With DFT (PBEsol), we obtain for Ni3 Sn4 (C2/m) a volume per atom of 17.5 Å^3/atom. Experiment gives it a volume of 17.86 Å³/atom (diffraction). Calculations on Al2 Co1 Mn1 (P4/mmm) with PET-OMat-S (machine-learned potential) yield a volume per atom of 12.2 Å^3/atom. Calculations on FeCoPt6Ni4 (I4/mmm) with DFT (PBEsol) yield a volume per atom of 12.9 Å^3/atom. Calculations on h-scandium nitride (P63/mmc) with DFT (PBE) yield a volume per atom of 13.6 Å^3/atom. Experiment gives ScN (Fm-3m) a volume of 10.94 Å³/atom (diffraction). With DFT (PBE), we obtain for Ag5 Cl1 I1 P1 S4 (Pm) a volume per atom of 23.5 Å^3/atom. Calculations on B20 nickel monosilicide with PET-OMat-S (machine-learned potential) yield a volume per atom of 11.4 Å^3/atom. In experiments on NiSi (Pnma), the volume is 12.15 Å³/atom (diffraction). With MACE-MPA-0+D3(BJ) (machine-learned potential), we obtain for cadmium chloride (R-3m) a volume per atom of 24.7 Å^3/atom. When it is measured, the volume is 24.94 Å³/atom (diffraction). With r2SCAN meta-GGA, we obtain for Na3Bi (Fm-3m) a volume per atom of 27.5 Å^3/atom. With SevenNet-l3i5 (machine-learned potential), we obtain for ordered Rb0.5Na0.5O3 (I222) a volume per atom of 16.9 Å^3/atom. With DFT (PBE), we obtain for Ir1 O4 W1 (Cmmm) a volume per atom of 11.3 Å^3/atom. Calculations on ordered Ga0.25Al0.75Sb0.75As0.25 (Pm) with PET-MAD-S 1.6 (machine-learned potential) yield a volume per atom of 27.7 Å^3/atom. Calculations on H2CdO2 (P-3m1) with DFT-LDA yield a volume per atom of 9.1 Å^3/atom. As measured, H2CdO2 (Cm) has a volume of 9.85 Å³/atom (diffraction). With DFT (PBE), we obtain for C1 Ge1 Si4 (Cm) a volume per atom of 17.0 Å^3/atom. Calculations on S4 Se2 Sn3 (Cm) with PET-OMat-S+D3(BJ) (machine-learned potential) yield a volume per atom of 23.8 Å^3/atom. Calculations on ThCr2Si2-type SrCo2P2 with DFT (PBEsol) yield a volume per atom of 16.0 Å^3/atom. In the lab, it shows a volume of 16.71 Å³/atom (diffraction). With EAM (force field), we obtain for Fe1 Ni1 Pt2 (P4/mmm) a volume per atom of 12.7 Å^3/atom. Calculations on indium antimonide with DFT-LDA yield a volume per atom of 34.0 Å^3/atom. In the lab, it shows a volume of 33.85 Å³/atom (diffraction). With PET-MAD-S 1.6 (machine-learned potential), we obtain for ordered Hg0.5Zn0.5Te (P3m1) a volume per atom of 31.9 Å^3/atom. With DFT (PBEsol), we obtain for α-Al2O3 (R-3c) a volume per atom of 8.6 Å^3/atom. When it is measured, the volume is 8.48 Å³/atom (diffraction). Calculations on Ba2 O12 Pb1 Sn1 Sr2 Zr2 (P-4m2) with MACE-MPA-0 (machine-learned potential) yield a volume per atom of 15.2 Å^3/atom. With DFT (PBE), we obtain for ordered Zn0.1Cd0.1Hg0.8S (C222) a volume per atom of 26.2 Å^3/atom. With SevenNet-0 (machine-learned potential), we obtain for LiTaO3 (R-3c) a volume per atom of 11.0 Å^3/atom. As measured, LiTaO3 (R3c) has a volume of 10.57 Å³/atom (293 K, diffraction). With GFN1-xTB (tight binding), we obtain for diamond-cubic Ge (Fd-3m) a volume per atom of 24.4 Å^3/atom. As measured, it has a volume of 22.64 Å³/atom (298 K, diffraction). With DFT-LDA, we obtain for ordered Ge0.25Si0.75 (C2/m) a volume per atom of 20.1 Å^3/atom. Calculations on HfMoS4 (Pm) with PBE+D3(BJ) yield a volume per atom of 18.7 Å^3/atom. Calculations on MgZn2S3 (Cc) with DFT-LDA yield a volume per atom of 19.7 Å^3/atom. Calculations on silver sulfide (Cmcm) with DFT (PBE) yield a volume per atom of 22.6 Å^3/atom. In the lab, Ag2S (P21/c) shows a volume of 18.93 Å³/atom (diffraction). With PET-OMat-S (machine-learned potential), we obtain for Bi3 Sb1 (Fm-3m) a volume per atom of 30.8 Å^3/atom. Calculations on Al2 As2 In1 P1 (Imm2) with PET-OMat-S (machine-learned potential) yield a volume per atom of 24.4 Å^3/atom. Calculations on ordered Mg0.5Zn0.5Te (R3m) with DFT (PBEsol) yield a volume per atom of 30.5 Å^3/atom. With MACE-MPA-0 (machine-learned potential), we obtain for gamma′-Fe4C a volume per atom of 10.7 Å^3/atom. With r2SCAN meta-GGA, we obtain for Cd3 Ni2 Pt2 Sn3 (Pm) a volume per atom of 18.9 Å^3/atom.